DFT results

| compound | space group | case | theory | remark | formation enthalpy [eV per atom] | experimental value |
|---|---|---|---|---|---|---|
| tetragonal Sn2CdMgO4 | P4mm | - | r2SCAN+rVV10 | - | -1.61 | - |
| orthorhombic VTi2ZrSi4 | Pmmm | - | r2SCAN | - | -0.44 | - |
| spinel trizirconium tetranitride | - | - | PET-OMAD-S (machine-learned potential) | - | -1.67 | - |
| Mo3WS6Se2 | P3m1 | - | LDA | doubtful: it includes the strain energy of another functional's geometry | -0.97 | - |
| orthorhombic WNbCsO6 | Imma | - | PBEsol | - | -2.49 | - |
| trigonal AlBAs2 | P3m1 | - | PET-OMat-S+D3(BJ) (machine-learned potential) | - | 0.02 | - |
| orthorhombic SnSiO4 | Cmmm | - | MACE-MPA-0 (machine-learned potential) | - | -2.18 | - |
| cubic AlLu4LiSe8 | F-43m | - | PBE | doubtful: it includes the strain energy of another functional's geometry | -1.58 | - |
| Ag2S | Pn-3m | - | PET-MAD-S 1.6 (machine-learned potential) | - | -0.08 | Ag2S (α): formation enthalpy = -32.6 kJ/mol (298.15 K) |
| SiGe | P63/mmc | - | PBE | - | 0.35 | - |
| rhombohedral AgW3 | R-3m | - | MACE-MPA-0 (machine-learned potential) | - | 0.47 | - |
| rhombohedral Hf2Zr3Pb5O15 | R3m | - | LDA | doubtful: it includes the strain energy of another functional's geometry | -2.79 | - |
| Mg2Ni3O8 | P63mc | - | PBEsol | - | -1.35 | - |
| Mo3TaCo12 | R-3m | - | LDA | - | -0.18 | - |
| monoclinic Y3LaO6 | Pm | - | MACE-MPA-0 (machine-learned potential) | - | -3.62 | - |
| 6H-zinc monosulfide | P6_3mc | starting from P63mc structure 2 | PET-OMat-S (machine-learned potential) | - | -0.82 | ZnS (F-43m): formation enthalpy = -206 kJ/mol (298 K, thermochemical tables) |